hexagonal calcium manganese germanide CaMn3Ge (space group P6/mmm); r2SCAN; atomic volume 21 Å³/atom
orthorhombic La2Fe3Sn5 intermetallic (space group Pmmm); r2SCAN; atomic volume 24 Å³/atom
orthorhombic SrGa2Sn3 intermetallic (space group Pnma); r2SCAN; atomic volume 28 Å³/atom
AlSi (space group P21/m); r2SCAN; atomic volume 19 Å³/atom
cubic nickel scandium oxide NiSc3O6 (space group Pa-3); r2SCAN+U; atomic volume 11 Å³/atom
monoclinic Al1 F8 Sb1 (space group C2/m); r2SCAN; atomic volume 13 Å³/atom
monoclinic gallium hafnium telluride Ga2HfTe5 (space group P21/m), non-spin-polarized; r2SCAN+rVV10; atomic volume 32 Å³/atom
tetragonal SrNb2 intermetallic (space group I4/mmm); r2SCAN; atomic volume 30 Å³/atom
triclinic indium niobium oxide In2NbO3 (space group P1); r2SCAN; atomic volume 17 Å³/atom
Sb2SiSe5 (space group P21/c); HSE06+D3; atomic volume 26 Å³/atom
triclinic indium oxide In3O4 (space group P-1); r2SCAN; atomic volume 14 Å³/atom
monoclinic LuOF; r2SCAN; atomic volume 13 Å³/atom
hexagonal gadolinium tantalum oxide Gd2TaO5 (space group P63/mmc); r2SCAN; atomic volume 15 Å³/atom
triclinic zirconium ruthenium oxide ZrRuO4 (space group P-1); r2SCAN; atomic volume 11 Å³/atom
Gd2SnO4 (space group P21/c); r2SCAN+rVV10; atomic volume 15 Å³/atom
triclinic zinc iron selenide ZnFeSe2 (space group P-1); r2SCAN+rVV10; atomic volume 22 Å³/atom
monoclinic Cu5 F1 O4 (space group P21); r2SCAN; atomic volume 11 Å³/atom
triclinic B18 Bi4 S17 Se1 (space group P1); r2SCAN+rVV10; atomic volume 16 Å³/atom
monoclinic manganese aluminum germanide Mn2AlGe2 (space group C2/m); r2SCAN; atomic volume 16 Å³/atom
triclinic S4 Si1 Te1 (space group P1); r2SCAN+rVV10; atomic volume 28 Å³/atom
monoclinic barium hafnium niobium telluride Ba2HfNbTe6 (space group P2/m); r2SCAN; atomic volume 35 Å³/atom
hexagonal manganese germanide Mn2Ge (space group P63/mmc); r2SCAN; atomic volume 14 Å³/atom
orthorhombic CoGaAl intermetallic (space group Cmcm); r2SCAN; atomic volume 15 Å³/atom
rhombohedral bismuth oxide Bi2O3 (space group R3); r2SCAN; atomic volume 21 Å³/atom [experiment: Bi2O3 (P-421c): volume = 16.88 Å³/atom (diffraction)]
tetragonal nickel indium oxide NiIn2O5 (space group P42/mbc); r2SCAN+U; atomic volume 12 Å³/atom
tetragonal Co2 K2 Li2 Na2 O5 (space group P42/mnm); r2SCAN+U; atomic volume 14 Å³/atom
monoclinic Fe1 O6 Se2 Sn1 (space group P21/c); r2SCAN+U+rVV10; atomic volume 13 Å³/atom
monoclinic niobium nickel phosphide Nb2Ni3P4 (space group P2/m); r2SCAN+rVV10; atomic volume 14 Å³/atom
Cr(CO2)(C2O4) (space group Cmcm); r2SCAN+U+rVV10; atomic volume 16 Å³/atom
cubic strontium tin oxide Sr3SnO4 (space group Pa-3); r2SCAN; atomic volume 17 Å³/atom
triclinic Au2 Si1 Te5 W1 (space group P-1); r2SCAN+rVV10; atomic volume 28 Å³/atom
rhombohedral titanium ruthenium osmium antimonide Ti7Ru6Os3Sb4 (space group R3m); r2SCAN; atomic volume 16 Å³/atom